DFT results

- hexagonal TiAuAl [P-6m2]: PBEsol ρ(300 K) 39 μΩ-cm
- tetragonal YSc2Ni3 [P4/mmm]: PBEsol ρ(300 K) 13 μΩ-cm
- Ti2Pd2InGa [P-6m2]: PBEsol ρ(300 K) 50 μΩ-cm
- hexagonal Ta2Nb2MoP5 [P-6m2]: PBEsol ρ(300 K) 28 μΩ-cm
- tetragonal PtNiAl2 [I-4m2]: r2SCAN ρ(300 K) 11 μΩ-cm
- tetragonal Nb3Si2 [P4/mbm]: PBEsol ρ(300 K) 46 μΩ-cm
- tetragonal V3AuCu [I4mm]: PBEsol ρ(300 K) 44 μΩ-cm
- fluorite-type LaH2 [Fm-3m], +3% biaxial strain in the (110) plane: r2SCAN ρ(300 K) 25 μΩ-cm; vs experiment: unstrained LaH2 (Fm-3m): resistivity = 30 μΩ cm (295 K)